First-principles data

NiMoNb₂ (space group P4/mmm) was studied in MACE-MPA-0 (machine-learned potential) (remark: without LO-TO splitting), where its highest-frequency Γ mode without LO–TO splitting equals 199 cm-1.
Within rMS-RPBEl, Cu2CdI4 (space group I-42m) is found to have a ΔHf of -0.27 eV/atom.
MnFeInGa (space group Pmmm) (-1% biaxial strain in the (010) plane) was studied in optB88-vdW, where its net magnetization equals 1.17 Bohr magnetons per atom.
Within PBEsol, K3Cu3P2 (space group R-3m) (remark: without LO-TO splitting) is found to have a highest-frequency Γ mode without LO–TO splitting of 376 cm-1.
Within rVV10, SnW₂S₃Se₃ (space group Cm) (-0.8% (001) biaxial strain) is found to have an atomic volume of 21.8 A^3/atom.
Within PBEsol+DMFT, ZrTi₃ (space group Cmmm) (keeping the Sc₃Zr lattice) is found to have a maximum long-time d-shell magnetic moment in the paramagnetic phase of 0.537 μ_B, a largest instantaneous d-electron local moment of 1.780 μ_B and a quasiparticle mass enhancement of 1.388.
Within PBEsol, Ga₃B₄P₇ (space group I-4m2) (-2% (100) biaxial strain) is found to have an atomic volume of 14.4 A^3/atom.
Cu₅Co (space group P4/mmm) (+2.25% [001] uniaxial strain, lateral dimensions fixed) was studied in r²SCAN, where its net magnetization equals 0.31 Bohr magnetons per atom.
AlRuW₂ (space group Cmmm) was studied in HISS, where its atomic volume equals 14.7 A^3/atom.
Within HSE06, PbAuAs (space group P3m1) is found to have a DOS within ~0.2 eV of EF of 0.158 states/eV per atom.
AcLaTl2Se2S2 (space group P2/m) was studied in optB86b-vdW (remark: doubtful: it includes the strain energy of another functional's geometry), where its ΔH_mix relative to AcLaTl₂Se₄ (P2/m) and AcLaTl₂S₄ (P2/m) equals 4.342 meV atom⁻¹.
CaGeO (space group P4/nmm) was studied in HISS, where its calculated E_gap equals 0.00 eV.
SnAg₂SrSi (space group I4mm) was studied in r²SCAN, where its bulk elastic modulus equals 66 GPa.
Within PBEsol, CoPt₂Mo (space group P4/mmm) is found to have a bulk elastic modulus of 271 GPa.
CaNaAsO₄ (space group I-4) was studied in SevenNet-0 (machine-learned potential), where its elastic tensor component C44 equals 13.77 GPa, its Poisson's ratio (Hill) equals 0.344, its aggregate compressional wave velocity VP equals 4.555 km s⁻¹, its transverse sound velocity vt of the polycrystalline aggregate equals 2.223 km s⁻¹ and its Debye temperature derived from elastic moduli equals 281.7 K.
Within HSE06, AgInS2 (space group Pmn21) is found to have an atomic volume of 25.3 A^3/atom. Experiment gives AgInS2 (R-3m) a volume of 19.76 Å³/atom (diffraction).